Calculated properties

formula & space group & case & method & cell volume per atom [A^3/atom] & measured \\
\hline
Sc-Co-In compound Sc2CoIn & P4/mmm, #123 & -0.5% biaxial strain parallel to (100) & HSE06 & 19 & - \\
Ta-Rh compound TaRh2 & Cmmm, #65 & -0.8% biaxial strain parallel to (001) & HSEsol+SOC & 14 & - \\
copper hafnium phosphide (Cu2HfP2) & P-3m1, #164 & 4 GPa & r²SCAN+rVV10 & 15 & - \\
ordered Ta2Ga0.5In0.5C & P-6m2, #187 & - & PET-OMat-S (machine-learned potential) & 15 & - \\
GeSi6C & P3m1 & - & LDA & 17 & - \\
Pd4AuGaP & P4/mmm & - & r²SCAN-L & 16 & - \\
potassium lithium telluride (KLiTe) & P4/nmm, #129 & - & TPSS & 31 & volume = 30.12 Å³/atom (diffraction) \\
Pd-Au-Al compound Pd2AuAl & P4/mmm, #123 & - & LDA & 14 & - \\
BaIrRhB2 & I-4m2 & - & LDA & 17 & - \\
Mg3S2Se & Immm, #71 & - & r2SCAN & 19 & - \\
CeC2 (cerium dicarbide) & I4/mmm, #139 & - & HSE06 & 14 & volume = 16.21 Å³/atom (diffraction) \\
MnP-type iridium monosilicide & - & - & r2SCAN & 14 & volume = 13.99 Å³/atom (diffraction) \\
Ag2O (silver oxide) & P42/mnm, #136 & - & r2SCAN & 16 & Ag2O (Pn-3m): volume = 17.50 Å³/atom (diffraction) \\
MgBeSn2P2As2 & P1 & - & PET-OMat-S (machine-learned potential) & 24 & - \\
Ru-Pt-Ni-Al compound RuPt2NiAl4 & Cmmm, #65 & - & r2SCAN & 13 & - \\
scheelite-type barium molybdate & I41/a, #88 & +0.75% biaxial strain parallel to (001) & vdW-DF & 18 & unstrained BaMoO4 (I41/a): volume = 16.67 Å³/atom (298 K, diffraction) \\
CuAu-ordered Ga0.5Al0.5N & - & 8 GPa & r2SCAN & 11 & - \\
Al4BAs3Bi2 & R3m, #160 & - & PET-OMat-S (machine-learned potential) & 25 & - \\
Hf3TiO8 & Immm & - & optB88-vdW & 12 & - \\
RbNS3 & R3m & - & r2SCAN & 26 & - \\
Ba2Zn2SiAl & P-6m2, #187 & - & PBEsol+D3 & 27 & - \\
BaNiSn3 & I4mm & - & PET-OMAD-S (machine-learned potential) & 25 & - \\
Zr-Rh-Pd-Au compound ZrRhPdAu & Pmmm, #47 & +1.6% uniaxial deformation along [010] & PBEsol & 16 & - \\
InAl3N3P & Pm & - & r2SCAN & 14 & - \\